Computed values

r2SCAN+D3 run on β-Ga2Se3 (Cc) finished: lattice constant a = 6.675 Å, lattice constant b = 11.702 Å, lattice constant c = 6.656 Å, cell angle β = 108.74 degrees; vs experiment: a = 6.66 Å (diffraction structure determination, on the paper's own axes)
rVV10 run on pyrite-type PtSb2 (Pa-3) finished: lattice constant a = 6.639 Å; vs experiment: a = 6.44 Å
DFT-r2SCAN run on nickel silicide Ni2Si (Pnma) finished: lattice constant a = 4.958 Å, lattice constant c = 7.002 Å; vs experiment: a = 7.061, b = 4.992, c = 3.741 Å (orthorhombic Co2Si-type, 300 K, Pbnm setting, powder x-ray diffraction, on the paper's own axes)
DFT-PBE run on intermetallic Lu5Sn3 (P63/mcm) finished: lattice constant a = 8.772 Å, lattice constant c = 6.389 Å
AM05 run on type-II clathrate Na3Si17 finished: lattice constant a = 14.692 Å; vs experiment: a = 14.712 Å (clathrate-II, 300 K, synchrotron powder XRD)
r2SCAN+rVV10 run on NdN (Fm-3m) finished: lattice constant a = 5.140 Å; vs experiment: a = 5.1 Å (diffraction)
B3LYP run on barium zinc fluoride BaZnF4 (Cmc21) finished: lattice constant a = 4.214 Å, lattice constant b = 14.938 Å, lattice constant c = 5.965 Å; vs experiment: a = 4.191, b = 14.513, c = 5.835 Å (10 K, synchrotron powder diffraction, on the paper's own axes)
DFT-PBEsol run on α-BaZn2As2 (Pnma) finished: lattice constant a = 9.880 Å, lattice constant b = 4.210 Å, lattice constant c = 10.776 Å; vs experiment: a = 10.01, b = 4.246, c = 10.91 Å (diffraction, on the paper's own axes)
MS2 run on antifluorite K2Se finished: lattice constant a = 7.660 Å; vs experiment: a = 7.676 Å (antifluorite)
vdW-DF2 run on spinel CdCr2Se4 (Fd-3m) finished: lattice constant a = 11.169 Å; vs experiment: a = 10.755 Å (spinel)
DFT-r2SCAN run on cobalt boride Co2B (I4/mcm) finished: lattice constant a = 4.920 Å, lattice constant c = 4.260 Å; vs experiment: a = 5.014, c = 4.219 Å (Guinier powder XRD)
revPBE+D3 run on A15 Mo3Al finished: lattice constant a = 4.888 Å; vs experiment: a = 4.95 Å (A15)